zincblende beryllium selenide ((110) biaxial strain, ε = -1.6%) was studied in PET-OMat-S (machine-learned potential), where its energy relative to the unstrained cell equals 4.857 meV/atom and its mean in-plane stress, positive in tension equals -2.870 GPa. Within PET-MAD-S 1.6 (machine-learned potential), ZnY2ScC (space group P4/mmm) is found to have a lowest optical phonon at the zone centre (negative if imaginary) of 69.65 cm⁻¹. Within PBEsol, HgCd3S2Te2 (space group P3m1) is found to have a lowest optical phonon at the zone centre (negative if imaginary) of 18.36 cm⁻¹. KRhSe2 (space group R-3m) (on the lattice of RbRhSe2) was studied in HSE06, where its calculated band gap equals 1.8 eV. Within evGW0@r2SCAN, germania (space group Pnma) is found to have a calculated band gap of 6.0 eV. Experiment gives GeO2 (rutile, P42/mnm) an optical gap of 5.35 eV (direct-allowed transition). FeSbS (space group P21/c) was studied in r2SCAN, where its lattice constant a equals 6.015 Å, its lattice constant b equals 5.906 Å, its lattice constant c equals 5.996 Å, its density equals 7.063 g/cm³, its mean distance to the nearest neighbour equals 2.309 Å and its β of the conventional cell equals 112.2 °. Measurements on it find a = 6.049, b = 5.934, c = 6.051 Å (single crystal, single-crystal X-ray diffraction, on the paper's own axes) and a density of 6.987 g/cm³ (gudmundite, X-ray). AgPbSb (space group F-43m) was studied in PET-OMAD-S (machine-learned potential), where its longitudinal speed of sound in a polycrystal equals 2.619 km/s, its transverse speed of sound in a polycrystal equals 0.696 km/s and its elastic Debye temperature equals 79.14 K. Ge2 Mn2 S1 Te3 (space group R3m) was studied in MACE-MPA-0 (machine-learned potential) (remark: not the ground state), where its formation energy equals -0.1 eV/atom. Within PBEsol, S2 Se1 Te1 Zn4 (space group Pm) (ε_[100] = -0.8%, uniaxial) is found to have an energy relative to the unstrained cell of 0.481 meV/atom and a uniaxial stress, positive in tension of -0.873 GPa. Within HSEsol, C3 Nb1 Ti5 (space group P31m) is found to have a volume of 13 Å³/atom. Cd1 S4 Se2 Zn5 (space group P3m1) (at 2 GPa) was studied in WC, where its calculated smallest direct gap equals 1.386 eV. Within rev-vdW-DF2, S1 Se1 Te2 Zr2 (space group P3m1) (ε_[11-20] = -0.5%, uniaxial) is found to have a calculated band gap of 0.0 eV. Within LDA, As1 Ga4 N1 P1 Sb1 (space group I-4) is found to have a formation energy of -0.3 eV/atom. Within WC, tetrataenite (NiFe) (ε_[100] = +1.5%, uniaxial) is found to have a magnetic moment of 1.6 μB/atom. Experiment gives unstrained Fe0.5Ni0.5 (alloy, Fm-3m) a saturation moment per atom of 1.56 μB (single crystal, 300 K, disordered, volume magnetization). Hf1 N2 S1 Ti1 (space group I4mm) was studied in r2SCAN, where its highest zone-centre vibration of the computed cell equals 842.3 cm⁻¹. Within r2SCAN, S4 Sn1 Ti1 (space group I-4) (in the unit cell of HfSnS₄) is found to have a mean distance to the nearest neighbour of 2.305 Å and a mean distance from the Ti site to its 4 nearest neighbours of 2.282 Å. Sr2PdPtPb6 (space group Amm2) was studied in HSE06, where its calculated band gap equals 0.0 eV. Within HISS, NaZr2AsTe2 (space group R-3m) is found to have a lowest optical phonon at the zone centre (negative if imaginary) of 78.34 cm⁻¹. Within MN12-SX, GaAl2N3 (space group Immm) (-0.8% uniaxial strain along [010]) is found to have a calculated smallest direct gap of 4.628 eV. In experiments on GaAl2N3 (alloy, P63mc), the band gap is 4.87 eV (film, optical transmittance and reflectance). Cu4 Ni2 Pt1 Rh1 (space group Fmm2) was studied in r2SCAN, where its density of states within about 0.4 eV of the Fermi level equals 0.818 states/eV per atom, its spin polarisation near the Fermi level equals -44.18 %, its highest zone-centre vibration of the computed cell equals 259.2 cm⁻¹, its largest spin moment on one atom equals 0.713 μB and its energy of mixing from PtNiCu2 and RhNiCu2 in the Pmm2 structure equals 0.509 meV/atom. Ir1 Mn1 V1 (space group P6₃/mmc) was studied in PBEsol+SOC, where its density of states within about 0.2 eV of the Fermi level equals 1.050 states/eV per atom. Within HSE06, KTlCu4Nb2S8 (space group Pm) (+2% biaxial strain in the (100) plane) is found to have a calculated band gap of 2.5 eV. Within PET-OMat-S (machine-learned potential), Co2 Cu1 Ti3 (space group P4/mmm) ((001) biaxial strain, ε = -1.5%) is found to have a volume of 14 Å³/atom. Within r2SCAN, Cu2 Ge1 S1 Te3 Zn1 (space group Cm) (ε_[010] = +1.2%, uniaxial) is found to have a lowest optical phonon at the zone centre (negative if imaginary) of 59.65 cm⁻¹.